compound, space group, case, method, result, observed
Cd2ZnS3, I-4m2, -, PBEsol, density ρ 4.686 g/cm³; mean distance to the closest neighbouring atom 2.431 Å; lattice constant a 3.991 Å; unit cell dimension c 17.20 Å; average distance from the S site to its 4 nearest neighbors 2.459 Å, -
NbRh, "P4/mmm, No. 123", -, PBEsol, density ρ 10.61 g/cm³; mean distance to the closest neighbouring atom 2.768 Å; lattice constant a 2.831 Å; unit cell dimension c 3.823 Å; average distance from the Rh site to its 12 nearest neighbors 2.789 Å, "a = 2.842, c = 3.809 Å (diffraction)"
O8Rb3V, "I-42m, No. 121", -, PBEsol, density ρ 3.832 g/cm³; mean distance to the closest neighbouring atom 1.827 Å; lattice constant a 6.955 Å; unit cell dimension c 7.798 Å; average distance from the V site to its 8 nearest neighbors 1.921 Å, -
O3-type CoNaO2, -, -, PBEsol, density ρ 5.088 g/cm³; mean distance to the closest neighbouring atom 2.024 Å; lattice constant a 2.889 Å; unit cell dimension c 15.43 Å; average distance from the Co site to its 6 nearest neighbors 1.925 Å, "a = 2.88, c = 15.58 Å (rhombohedral, ABCABC oxygen packing, powder)"
Au, "Fm-3m, No. 225", -, PBEsol, density ρ 19.26 g/cm³; mean distance to the closest neighbouring atom 2.885 Å; lattice constant a 4.080 Å; average distance from the Au site to its 12 nearest neighbors 2.885 Å, "density 19.3 g/cm³ (native gold), a = 4.078 Å (fcc, 298 K)"
AsGa3Sb2, "I-4m2, No. 119", -, PBEsol, density ρ 5.493 g/cm³; mean distance to the closest neighbouring atom 2.566 Å; lattice constant a 4.229 Å; unit cell dimension c 17.84 Å; average distance from the Sb site to its 4 nearest neighbors 2.624 Å, -
B2 ScRu, Pm-3m, +1% biaxial strain in the (001) plane, PBEsol, density ρ 7.545 g/cm³; mean distance to the closest neighbouring atom 2.754 Å; distance from scandium to the closest atom in its first coordination shell 2.754 Å; distance from Sc to its farthest first-shell neighbor 2.754 Å; (001) out-of-plane strain -0.799 %, "unstrained ScRu (B2, Pm-3m): density 7.4 g/cm³"
Al2Ru3Ti, "P4/mmm, No. 123", -, r2SCAN, density ρ 8.204 g/cm³; mean distance to the closest neighbouring atom 2.604 Å; lattice constant a 3.026 Å; unit cell dimension c 8.956 Å; average distance from the Al site to its 14 nearest neighbors 2.776 Å, -
Ga2InN3, "P3m1, No. 156", -, PBEsol, density ρ 6.454 g/cm³; mean distance to the closest neighbouring atom 1.968 Å; lattice constant a 3.290 Å; unit cell dimension c 8.131 Å; average distance from the Ga site to its 4 nearest neighbors 1.980 Å, -
AgBr4Na3, "Pm-3m, No. 221", -, PBEsol, density ρ 4.154 g/cm³; mean distance to the closest neighbouring atom 2.916 Å; lattice constant a 5.833 Å; avg. distance from Ag to its 6 NNs 2.916 Å; avg. distance from Na to its 6 NNs 2.916 Å, -
IrAsSe, P213, -, PBEsol, density ρ 10.95 g/cm³; mean distance to the closest neighbouring atom 2.453 Å; lattice constant a 5.944 Å; average distance from the Ir site to its 6 nearest neighbors 2.476 Å, "IrAsSe (pyrite type, Pa-3): density 10.97 g/cm³ (298 K, X-ray density)"
Ba4O3S, "Pm-3m, No. 221", -, PBEsol, density ρ 5.439 g/cm³; mean distance to the closest neighbouring atom 2.885 Å; lattice constant a 5.771 Å; avg. distance from S to its 6 NNs 2.885 Å; avg. distance from O to its 6 NNs 2.885 Å, -
WTaC2, Pmm2, -, PBEsol, density ρ 14.98 g/cm³; mean distance to the closest neighbouring atom 2.203 Å; lattice constant a 2.845 Å; cell length b 2.960 Å; unit cell dimension c 5.119 Å; average distance from the Ta site to its 6 nearest neighbors 2.244 Å, -
O3-NaRhO2, R-3m, -, PBEsol, density ρ 6.118 g/cm³; mean distance to the closest neighbouring atom 2.138 Å; lattice constant a 3.122 Å; unit cell dimension c 15.23 Å; average distance from the Rh site to its 6 nearest neighbors 2.060 Å, "a = 3.097, c = 15.527 Å (diffraction)"
Al3GaSb4, "I-42m, No. 121", -, PBEsol, density ρ 4.539 g/cm³; mean distance to the closest neighbouring atom 2.659 Å; lattice constant a 6.156 Å; unit cell dimension c 12.31 Å; average distance from the Sb site to its 4 nearest neighbors 2.666 Å, -
Co2NbRh, "P4/mmm, No. 123", -, PBEsol, density ρ 10.42 g/cm³; mean distance to the closest neighbouring atom 2.598 Å; lattice constant a 3.703 Å; unit cell dimension c 3.645 Å; average distance from the Nb site to its 12 nearest neighbors 2.605 Å, -
AgAuInPd, "P3m1, No. 156", -, PBEsol, density ρ 10.90 g/cm³; mean distance to the closest neighbouring atom 2.693 Å; lattice constant a 4.116 Å; unit cell dimension c 5.460 Å; average distance from the Ag site to its 6 nearest neighbors 2.739 Å, -
antiperovskite CNi3Zn, -, -, PBEsol, density ρ 8.160 g/cm³; mean distance to the closest neighbouring atom 2.015 Å; lattice constant a 3.722 Å; average distance from the Zn site to its 12 nearest neighbors 2.632 Å, -
AlRuTi2, "Fm-3m, No. 225", -, PBEsol, density ρ 6.244 g/cm³; mean distance to the closest neighbouring atom 2.684 Å; lattice constant a 6.197 Å; average distance from the Ru site to its 12 nearest neighbors 2.822 Å, -
NbMo, Pm-3m, -, PBEsol, density ρ 9.626 g/cm³; mean distance to the closest neighbouring atom 2.766 Å; lattice constant a 3.194 Å; average distance from the Nb site to its 8 nearest neighbors 2.766 Å, -
CLiNO, "R3m, No. 160", -, r2SCAN, density ρ 1.918 g/cm³; mean distance to the closest neighbouring atom 1.435 Å; lattice constant a 3.213 Å; unit cell dimension c 14.23 Å; average distance from the Li site to its 6 nearest neighbors 2.193 Å, -
BiTe2Tl, "R-3m, No. 166", -, PBEsol, density ρ 8.219 g/cm³; mean distance to the closest neighbouring atom 3.189 Å; lattice constant a 4.501 Å; unit cell dimension c 23.10 Å; average distance from the Te site to its 6 nearest neighbors 3.236 Å, "density 8.15 g/cm³ (X-ray density), a = 4.527 Å (X-ray diffraction)"
GaGeHPb, "P3m1, No. 156", -, r2SCAN, density ρ 7.572 g/cm³; mean distance to the closest neighbouring atom 2.106 Å; lattice constant a 4.179 Å; average distance from the Pb site to its 3 nearest neighbors 2.520 Å, -
AlAs2B, "P-4m2, No. 115", -, PBEsol, density ρ 4.319 g/cm³; mean distance to the closest neighbouring atom 2.216 Å; lattice constant a 3.647 Å; unit cell dimension c 5.423 Å; average distance from the As site to its 4 nearest neighbors 2.279 Å, -
B4 MgO, -, -, PBEsol, density ρ 2.828 g/cm³; mean distance to the closest neighbouring atom 1.974 Å; lattice constant a 3.301 Å; unit cell dimension c 5.015 Å; average distance from the Mg site to its 4 nearest neighbors 1.979 Å, MgO (Fm-3m): density 3.581 g/cm³
Hf3N4Si, "Pm-3m, No. 221", -, PBEsol, density ρ 11.39 g/cm³; mean distance to the closest neighbouring atom 2.244 Å; lattice constant a 4.487 Å; average distance from the Si site to its 6 nearest neighbors 2.244 Å, -
zinc-blende AsGa, "F-43m, No. 216", (001) plane strained biaxially by -1%, PBEsol, density ρ 5.349 g/cm³; mean distance to the closest neighbouring atom 2.443 Å; distance from gallium to the closest atom in its first coordination shell 2.443 Å; distance from Ga to its farthest first-shell neighbor 2.443 Å; (001) out-of-plane strain 0.886 %, "unstrained AsGa (zinc-blende, F-43m): density 5.317 g/cm³ (X-ray density from lattice constant)"
BGaSb2, "P-4m2, No. 115", -, PBEsol, density ρ 5.888 g/cm³; mean distance to the closest neighbouring atom 2.405 Å; lattice constant a 3.975 Å; unit cell dimension c 5.784 Å; average distance from the B site to its 4 nearest neighbors 2.346 Å, -
Heusler AlCu2Hf, -, -, PBEsol, density ρ 9.572 g/cm³; mean distance to the closest neighbouring atom 2.656 Å; lattice constant a 6.134 Å; average distance from the Cu site to its 8 nearest neighbors 2.656 Å, a = 6.172 Å
marcasite FeS2, Pnnm, -, PBEsol, density ρ 5.103 g/cm³; mean distance to the closest neighbouring atom 2.195 Å; lattice constant a 4.371 Å; cell length b 5.338 Å; unit cell dimension c 3.347 Å; avg. distance from S to its 4 NNs 2.216 Å, "density 4.9 g/cm³ (marcasite), a = 4.447, b = 5.429, c = 3.385 Å (marcasite, single crystal, 160 K, Pnnm setting, single-crystal X-ray diffraction, on the paper's own axes)"
AgCuIn, "F-43m, No. 216", -, PBEsol, density ρ 8.515 g/cm³; mean distance to the closest neighbouring atom 2.627 Å; lattice constant a 6.066 Å; average distance from the In site to its 4 nearest neighbors 2.627 Å, -
PbSrTe2, "P4/mmm, No. 123", -, PBEsol, density ρ 6.532 g/cm³; mean distance to the closest neighbouring atom 3.265 Å; avg. distance from Sr to its 6 NNs 3.270 Å; avg. distance from Pb to its 6 NNs 3.270 Å, -